r2SCAN+rVV10 run on trigonal VHfS3Se (P3m1, trigonal) finished: lowest optical phonon frequency at Γ (imaginary shown as negative) = 22.39 cm^-1
HSE06 hybrid DFT run on ScTi2N3 (P-3m1) finished: calculated bandgap = 0.00 eV
GGA-PBEsol run on hexagonal Ni3In2Bi (P-6m2, hexagonal) finished: elastic stiffness constant C44 = 44.19 GPa, ν (Hill average) = 0.318, isotropic aggregate V_P = 4.269 km/s, v_t (polycrystal) = 2.207 km/s, Θ_D (elastic) = 283.3 K
HSE06 hybrid DFT run on rhombohedral CsOsF6 (R-3m, rhombohedral) finished: D_calc = 4.570 g/cm3, mean nearest-neighbor separation = 2.046 angstrom, unit-cell parameter a = 8.177 angstrom, lattice constant c = 8.229 angstrom
SevenNet-0 (machine-learned potential) run on hexagonal MgLaSn (P6_3/mmc, hexagonal) finished: isotropic shear modulus μ (Hill approximation) = 15.90 GPa, Young's modulus E in the Hill approximation = 42.76 GPa, elastic stiffness constant C11 = 85.00 GPa, elastic stiffness constant C12 = 49.03 GPa, elastic stiffness constant C13 = 36.81 GPa, elastic stiffness constant C33 = 41.35 GPa
HSE06 hybrid DFT run on Ti4TaWAl6 (C2/m) finished: N(E) within ~0.4 eV of E_F = 0.496 states/eV per atom, isotropic shear modulus μ (Hill approximation) = 79.25 GPa, Young's modulus E in the Hill approximation = 200.4 GPa, Γ-point frequency of the computational cell's topmost phonon branch = 344.7 cm^-1, enthalpy of mixing ΔH_mix from the Cmmm end members Ti2TaAl3 and Ti2WAl3 = 7.743 meV atom⁻¹, ν (Hill average) = 0.264
DSH run on monoclinic BaZrAsPO8 (Cm, monoclinic), (001) plane strained biaxially by -2.4%, remaining dimensions unchanged finished: calculated bandgap = 8.28 eV
DFT-LDA run on VCl3 (R-3c) finished: heat of formation = -1.46 eV/atom; vs measured: VCl3 (R-3): formation enthalpy -137 kcal/mol (298 K)
GGA-PBEsol run on tetragonal CaAgN (P4_2/mmc, tetragonal) finished: elastic stiffness constant C33 = 105.8 GPa, elastic stiffness constant C44 = 27.44 GPa, ν (Hill average) = 0.290, isotropic aggregate V_P = 5.221 km/s, v_t (polycrystal) = 2.837 km/s, Θ_D (elastic) = 366.3 K
HSEsol+SOC run on tetragonal PtAg2In (I-4m2, tetragonal) finished: N(E) within ~0.2 eV of E_F = 0.291 states/eV per atom, Fermi velocity averaged over the Fermi surface = 11.77 10⁵ m/s
PBEsol+DMFT run on cubic MnCo2Ge (Fm-3m, cubic), -4.5% (001) biaxial strain finished: calculated bandgap = 0.00 eV; vs measured: unstrained MnCo2Ge (L21 Heusler, Fm-3m): band gap 0 eV (metallic, no gap)
HSE06 hybrid DFT run on tetragonal ordered Ta0.5Nb0.5C (I4_1/amd, tetragonal) finished: calculated bandgap = 0.00 eV
r2SCAN meta-GGA run on NaCl-type GaN finished: ν (Hill average) = 0.226, isotropic aggregate V_P = 7.939 km/s, v_t (polycrystal) = 4.723 km/s, Θ_D (elastic) = 737.0 K; vs measured: GaN (P63mc): Poisson's ratio 0.18 (single crystal, 298 K), longitudinal speed of sound 7.799 km/s (single crystal, average of measured single-crystal elastic constants), transverse speed of sound 4.444 km/s (single crystal, average of measured single-crystal elastic constants); GaN (wurtzite, P63mc): Debye temperature 600 K
r2SCAN+D3(BJ)-ATM run on Y2PtCu (P4/mmm) finished: volume per atom = 20.7 Å3/atom
r2SCAN meta-GGA run on tetragonal SrGeP (P4/nmm, tetragonal) finished: heat of formation = -0.77 eV/atom
HSE06 hybrid DFT run on ZrNb (Fd-3m) finished: calculated bandgap = 0.00 eV